DFT results

| Crystal | Space group | Case | Theory | Remark | Result | experiment |
|---|---|---|---|---|---|---|
| monoclinic AuGaCl4 | C2/m, No. 12 | - | PBE+D3(BJ) | - | average electron effective mass 0.43 m₀ | - |
| hexagonal Al2NP | P-6m2, No. 187 | - | r²SCAN+rVV10 | doubtful | hole effective mass mh* harmonically averaged over directions 1.198 m₀ | - |
| tetragonal perovskite BaTiO3 | - | ε_biax = +2.4% in the (100) plane, all other strains zero | DFT-PBE | doubtful: it includes the strain energy of another functional's geometry | strain energy Es -9.527 meV atom⁻¹ | - |
| monoclinic ordered W0.25Mo0.75S1.5Se0.5 | Cm, No. 8 | +3% equibiaxial strain in (100) | r²SCAN+D3(BJ) | - | cell volume per atom 19 Å³/atom | - |
| ordered GaTe0.5Se0.5 | - | two-dimensional crystal, uniaxial strain εyy = +2%, y in-plane and ⊥ shortest lattice vector | DFT (LDA) | doubtful | IP 5.7 eV | - |
| Hf3Bi | P63/mmc | - | r²SCAN+SOC | - | D(E) averaged from about 0.2 eV below to about 0.2 eV above EF 1.179 states/eV per atom | - |
| tetragonal CSi3 | P-4m2, No. 115 | - | Tersoff (force field) | doubtful: it relaxed to a cell whose proportions differ from the given one's by over 8% | cell volume per atom 14 Å³/atom | - |
| monoclinic ZnV2O6 | C2, No. 5 | - | DFT-PBEsol | doubtful | hole effective mass mh* harmonically averaged over directions 2.568 m₀ | - |
| tetragonal TiSi2 | I4/mmm, No. 139 | - | DFT-PBEsol | - | density ρ 4.130 g/cm³; ⟨dNN⟩ 2.615 angstrom; unit-cell parameter a 3.176 angstrom; cell parameter along the c axis 8.296 angstrom; ⟨dNN⟩ (Si site, 12-fold coordination) 2.745 angstrom | TiSi2 (C54, Fddd): density = 4.04 g/cm³ |
| trigonal Ge2Sc2Te5 | P-3m1, No. 164 | +3% strain applied along the [1-100] axis | rVV10 | - | cell volume per atom 30 Å³/atom | - |
| rhombohedral GeIn2STe3 | R3m, No. 160 | - | rev-vdW-DF2 | - | density ρ 6.122 g/cm³; ⟨dNN⟩ 2.829 angstrom; unit-cell parameter a 4.133 angstrom; cell parameter along the c axis 39.44 angstrom; ⟨dNN⟩ (In site, 6-fold coordination) 2.940 angstrom | - |
| monoclinic InAlAsBi | Pm, No. 6 | - | revPBE+D3(BJ) | - | formation energy per atom 0.0 eV per atom | - |
| rhombohedral ScGaO3 | R32, No. 155 | - | DFT (r2SCAN) | - | average electron effective mass 0.48 m₀ | - |
| TiIr2PtSi4 | Pm | - | DFT (r2SCAN) | - | unit-cell parameter a 5.718 angstrom; lattice parameter b 3.684 angstrom; cell parameter along the c axis 5.975 angstrom; density ρ 10.10 g/cm³; ⟨dNN⟩ 2.414 angstrom; conventional unit cell angle β 104.8 degrees | - |
| In2GaAlN4 | P3m1 | - | GW (G0W0@PBE) | - | theoretical band gap 0.9 eV | - |
| FeNbSe4 | Cm | +0.5% biaxial strain in the (100) plane | PBE+D3(BJ) | - | electronic DOS g(EF) 0.317 states/eV per atom; strain energy Es 0.504 meV atom⁻¹; average in-plane normal stress (+ tensile, − compressive) 0.831 GPa | - |
| rhombohedral ordered K0.5Li0.5NbO3 | R3m, No. 160 | - | DFT (r2SCAN) | - | unit-cell parameter a 5.759 angstrom; density ρ 3.500 g/cm³; ⟨dNN⟩ 1.926 angstrom; minimum first-shell coordination distance d_min of O 1.797 angstrom; longest O bond length in the first coordination shell 1.825 angstrom | - |
| CaAl2ZrO6 | P4/mmm | - | DFT-PBE | without LO-TO splitting | highest optical phonon frequency at Γ 796 cm^-1 | - |
| orthorhombic ordered InTe0.5S0.5 | Fmmm, No. 69 | ε_biax = +1% in the (001) plane, all other strains zero | DFT-PBEsol | - | strain energy Es 1.208 meV atom⁻¹; average in-plane normal stress (+ tensile, − compressive) 0.693 GPa | - |
| cubic ordered SrZr0.5Ti0.5O3 | Fm-3m, No. 225 | - | DFT-PBE | without LO-TO splitting | highest optical phonon frequency at Γ 814 cm^-1 | - |
| GaAl3As4 | Amm2 | - | WC | - | theoretical minimum vertical band gap 1.034 eV | Ga0.25Al0.75As (alloy, F-43m): smallest direct gap = 2.42 eV (300 K, Schottky barrier photoresponse) |
| monoclinic Sn7SSe3Te3 | Cm, No. 8 | lattice parameters set to Pb7SSe3Te3 values | DFT (r2SCAN) | - | ⟨dNN⟩ 2.834 angstrom; ⟨dNN⟩ (Sn site, 6-fold coordination) 3.170 angstrom | - |
| cubic HfAs | Fm-3m, No. 225 | - | PET-OMat-S (machine-learned potential) | - | Hill shear modulus 50.05 GPa; VRH-averaged elastic modulus E 132.5 GPa; single-crystal elastic constant C11 301.6 GPa; single-crystal elastic constant C12 37.26 GPa; single-crystal elastic constant C44 22.52 GPa; VRH Poisson's ratio 0.324 | - |
| orthorhombic Dy2CrBC | Pnma, No. 62 | - | DFT-PBE | - | unit-cell parameter a 6.421 angstrom; lattice parameter b 5.132 angstrom; cell parameter along the c axis 10.24 angstrom | - |
| cubic YSn3 | - | -2.4% strain applied along the [111] axis | DFT-PBEsol | - | mean Fermi speed 7.050 10⁵ m/s; strain energy Es 3.699 meV atom⁻¹; tension-positive uniaxial stress -1.966 GPa | - |
| tetragonal LuNbN2F2 | P-4m2, No. 115 | - | PET-MAD-S 1.6 (machine-learned potential) | - | frequency of the lowest Γ-point optical mode (negative values denote imaginary frequencies) 50.78 cm^-1 | - |
| NbMn2 | P63/mmc | spins ferromagnetic | DFT-PBEsol | doubtful: it includes the strain energy of another functional's geometry | formation energy per atom -0.2 eV per atom | NbMn2 (P63/mmc): formation enthalpy = -0.156 eV per atom (at 298 K, by drop calorimetry) |
| orthorhombic BaBiO2Cl | Cmcm, No. 63 | +1% equibiaxial strain in (001) | DFT (LDA) | - | unit-cell parameter a 5.840 angstrom; lattice parameter b 12.68 angstrom; cell parameter along the c axis 5.604 angstrom; density ρ 6.624 g/cm³; ⟨dNN⟩ 2.474 angstrom; minimum first-shell coordination distance d_min of O 2.177 angstrom | BaBiO2Cl (Cmcm): a = 5.88, b = 12.945, c = 5.677 Å (single crystal, single-crystal X-ray diffraction, on the paper's own axes) |
| monoclinic ZrBr4 | P2/c, No. 13 | - | r²SCAN+D3(BJ) | - | minimum first-shell coordination distance d_min of Br 2.479 angstrom; longest Br bond length in the first coordination shell 2.825 angstrom | - |
| Cd2HgZnTe4 | P3m1 | P3m1 order with 40% unlike pairs | SevenNet-l3i5 (machine-learned potential) | - | E − E(P3m1 order, 20% unlike pairs) -0.308 meV atom⁻¹ | - |
| orthorhombic ordered NiGe0.5Si0.5 | Pmc21, No. 26 | -2.4% equibiaxial strain in (001) | DFT-PBE | - | theoretical band gap 0.0 eV | - |
| cubic La | Im-3m, No. 229 | - | DFT-PBEsol | - | D(E) averaged from about 0.2 eV below to about 0.2 eV above EF 2.968 states/eV per atom; mean Fermi speed 2.818 10⁵ m/s | - |